Calculated properties

Task: estimate the GGA-PBEsol result for ordered AgIn₀.₅Ga₀.₅Se₀.₅Te₁.₅ (P1, No. 1) (P = 2 GPa) (remark: without LO-TO splitting).
Answer: top zone-centre optical mode 231 cm-1

Task: estimate the HLE16 result for ordered Mg₀.₄Cd₀.₂Zn₀.₄O (Imm2, No. 44) (remark: doubtful).
Answer: hole conductivity effective mass (directional harmonic mean) 1.601 m_0

Q: What does GGA-PBEsol give for Pd₅Cd (Cmmm, No. 65)?
A: The minimum optical phonon frequency ω_min at the Γ point (imaginary modes negative) is 115.2 cm-1.

Task: estimate the GGA-PBEsol result for SnSi₅ (I4̄m2, No. 119) (+2.4% uniaxial deformation along [110]).
Answer: minimum optical phonon frequency ω_min at the Γ point (imaginary modes negative) 82.10 cm-1, κ_l,avg (300 K) 37.12 W/m-K, κ_ph(300 K) perpendicular to the c axis 43.74 W/m-K and isotopically pure lattice thermal conductivity κ_pure at 300 K, averaged over x, y and z 40.11 W/m-K

Q: What does HISS give for NiAu2Zn (Fm-3m) (remark: without LO-TO splitting)?
A: The top zone-centre optical mode is 187 cm-1.

Q: What does PET-MAD-S 1.6 (machine-learned potential) give for MgLaAg₂Ga₂ (P3̄m1, No. 164)?
A: The elastic stiffness c44 is 22.37 GPa, the Poisson's ratio (Voigt–Reuss–Hill average) is 0.330, the longitudinal sound velocity v_l (polycrystalline) is 3.934 km s⁻¹, the isotropic aggregate V_S is 1.982 km s⁻¹ and the Debye temperature Θ_D from the average sound velocity is 239.8 K.

Q: What does rVV10 give for Sb3Se2 (I4/mmm) (remark: without LO-TO splitting)?
A: The top zone-centre optical mode is 112 cm-1.

Q: What does GGA-PBEsol give for barium indate (Ima2, No. 46) (+2.4% uniaxial deformation along [100])?
A: The minimum optical phonon frequency ω_min at the Γ point (imaginary modes negative) is 77.76 cm-1.

Task: estimate the SCAN result for Si₂C₃ (I4̄m2, No. 119) (P = 10 GPa).
Answer: calculated smallest valence-to-conduction band gap at the same k-point 1.931 eV

Q: What does PET-OMat-S+D3(BJ) (machine-learned potential) give for AgHg₂AlSe₃S (Cm, No. 8)?
A: The incompressibility is 50 GPa.

Q: What does r²SCAN give for Ba₂HgO₃ (R3̄m, No. 166)?
A: The volume is 23 Å^3/atom.

Task: estimate the DFT-LDA result for CuSn₃O₄ (Amm2, No. 38) (in the CdSn₃O₄ lattice).
Answer: calculated energy gap 0.0 eV

Task: estimate the DFT-LDA result for La₂Si₂Te (R3̄m, No. 166).
Answer: volume 25 Å^3/atom

Task: estimate the HSE result for Cd₄ZnGa (P4/mmm, No. 123).
Answer: ΔE_f 0.0 eV/atom

Task: estimate the r²SCAN result for ordered In₀.₂Al₀.₈P (I4̄m2, No. 119).
Answer: volume 21 Å^3/atom

Task: estimate the PET-OMat-S (machine-learned potential) result for CuTi₂As₃ (P4̄m2, No. 115).
Answer: ΔE_f -0.5 eV/atom

Q: What does r2SCAN+D4 give for Na₂CuGaF₆ (C2/m, No. 12)?
A: The static relative permittivity is 5.

Task: estimate the r²SCAN result for GaBP₂ (P3m1, No. 156) (+0.8% (101̄0) biaxial strain).
Answer: cell length c 5.968 Å, crystal density 3.705 g/cm3, mean NN distance 2.088 Å, shortest P–neighbor distance in the first coordination shell 1.991 Å, maximum first-shell bond length around phosphorus 2.358 Å and lattice strain Δd/d_0 of the (101̄0) planes -0.314 %

Task: estimate the MACE-MPA-0+D3(BJ) (machine-learned potential) result for Cu₃AgCl₄ (I4̄2m, No. 121) (+0.8% (001) biaxial strain) (remark: without LO-TO splitting).
Answer: top zone-centre optical mode 236 cm-1

Q: What does SevenNet-0+D3(BJ) (machine-learned potential) give for InGa3S2Se4 (P1)?
A: The isotropic aggregate V_S is 1.847 km s⁻¹ and the Debye temperature Θ_D from the average sound velocity is 212.0 K.

Q: What does r2SCAN+D3(BJ) give for delafossite YCuO₂ (R3̄m, No. 166) (-1% uniaxial deformation along [112̄0])?
A: The minimum optical phonon frequency ω_min at the Γ point (imaginary modes negative) is 126.6 cm-1, the mean clamped-ion dielectric constant is 4.660 and the directionally averaged long-wavelength refractive index is 2.159.

Task: estimate the GGA-PBEsol result for BaCu₂O₂ (I4₁/amd, No. 141) (applied [001]–[100] shear of +6.75%) (remark: doubtful).
Answer: static relative permittivity 16

Q: What does HSE give for CsHgF (P4/nmm, No. 129) (remark: doubtful: it relaxed to a cell whose proportions differ from the given one's by over 8%)?
A: The calculated smallest valence-to-conduction band gap at the same k-point is 3.127 eV.

Task: estimate the optB88-vdW result for HfSn2S6 (R-3) (at 1 GPa) (remark: without LO-TO splitting).
Answer: top zone-centre optical mode 323 cm-1

Task: estimate the GGA-PBEsol result for Mg₃Zn₃S₂Te₃Se (Cm, No. 8) (remark: without LO-TO splitting).
Answer: top zone-centre optical mode 327 cm-1

Q: What does DFT-LDA give for Rh₃Au (Pm3̄m, No. 221)?
A: The volume is 14 Å^3/atom.

Q: What does HSE give for LiVCoAl (F4̄3m, No. 216)?
A: The calculated smallest valence-to-conduction band gap at the same k-point is 1.300 eV.

Task: estimate the DFT-LDA result for InAl3P2Sb2 (P-4m2) (remark: without LO-TO splitting).
Answer: top zone-centre optical mode 390 cm-1

Task: estimate the r²SCAN result for Sn₄S₅ (I4/m, No. 87) (+2.4% biaxial (110) strain at constant perpendicular cell length).
Answer: minimum optical phonon frequency ω_min at the Γ point (imaginary modes negative) -61.35 cm-1

Q: What does HISS give for Rh₃Cu₆InSn₂ (C2/m, No. 12)?
A: The density of states within about 0.4 eV of the Fermi energy is 0.317 states/eV per atom.

Task: estimate the HSE result for Ca₂AuO₂Br (R3̄m, No. 166) (-1.5% (0001) biaxial strain).
Answer: volume 20 Å^3/atom

Q: What does GGA-PBEsol give for rutile tin dioxide (P4₂/mnm, No. 136) (+0.75% (100) biaxial strain)?
A: The calculated energy gap is 0.8 eV.
As measured, unstrained SnO2 (P42/mnm) has a band gap of 3.6 eV (300 K, optical).